Simulation summary

[GGA-PBEsol] Ti3Mn2Fe (P4/mmm): volume = 13 Å³/atom
[HSE06+D3] HP1-SiS2, at 8 GPa (remark: without LO-TO splitting): highest zone-center phonon frequency = 635 cm-1; vs lab value: SiS2 (bulk chain structure of edge-sharing tetrahedra, Ibam) at ambient pressure: highest zone-centre phonon 630 cm⁻¹ (Raman)